manganese phosphorus trisulfide (#12) by LDA => largest local spin magnetic moment μ<sub>spin</sub> 3.850 Bohr magnetons [experiment: ordered moment = 4.43 μB (for Mn, by neutron diffraction)]
lithium manganese gallium oxide Li<sub>2</sub>Mn<sub>3</sub>GaO<sub>8</sub> (#166), at 16 GPa by HSE06 => total magnetic moment per atom 0.57 μB/atom
potassium sodium chloride KNa<sub>2</sub>Cl<sub>3</sub> (#71), +3% uniaxial strain along [100], other dimensions held by PET-OMAD-S (machine-learned potential) => elastic strain energy 2.448 meV per atom, uniaxial tensile stress (negative in compression) 1.033 GPa
lead copper selenide PbCuSe<sub>2</sub> (#123) by r2SCAN+D3(BJ) => DOS within ~0.2 eV of E<sub>F</sub> 0.581 states/eV per atom, average electron speed at the Fermi level 5.220 10⁵ m/s
NiAs-type iron monotelluride by rSCAN (remark: doubtful: it includes the strain energy of another functional's geometry) => formation enthalpy 0.13 eV/atom
rock-salt lead sulphide by HSE06@PBE => calculated energy gap 0.86 eV [experiment: band gap = 0.41 eV (direct)]
Ni2OSBr2 (Pmm2), at 1.5 GPa by rev-vdW-DF2 => lattice constant a 3.292 Å, unit cell dimension b 4.248 Å, length of lattice vector c 7.609 Å, mass density 5.076 g/cm^3, average nearest-neighbor distance 2.206 Å, shortest bond length from Br to its first coordination sphere 2.365 Å
MoW<sub>3</sub>S<sub>4</sub>Te<sub>4</sub> (#156), +2% biaxial strain in the (0001) plane by rev-vdW-DF2 => average in-plane stress (tensile positive) 3.797 GPa
thenardite (Na2SO4) (Fddd), +1.5% biaxial strain in the (001) plane by PBEsol => calculated energy gap 5.00 eV
vanadium dioxide (#141) by PBE => formation enthalpy -2.34 eV/atom [experiment: V2O4 (P21/c): formation enthalpy = -342 kcal/mol (298 K)]
Na2CO3 (C2/m), +2% biaxial strain in the (010) plane by PBEsol => cell volume per atom 11.8 Å^3/atom [experiment: unstrained Na2CO3 (C2/m): volume = 11.52 Å³/atom (diffraction)]
YFe<sub>2</sub> intermetallic (#194), +2.25% biaxial strain in the (0001) plane by LAK => DOS within ~0.4 eV of E<sub>F</sub> 0.710 states/eV per atom, degree of spin polarisation around E<sub>F</sub> -51.71 %, largest local spin magnetic moment μ<sub>spin</sub> 2.579 Bohr magnetons [experiment: unstrained YFe2 (cubic, Fd-3m): ordered moment = 1.77 μB (for Fe, from net magnetization and neutron Y moment)]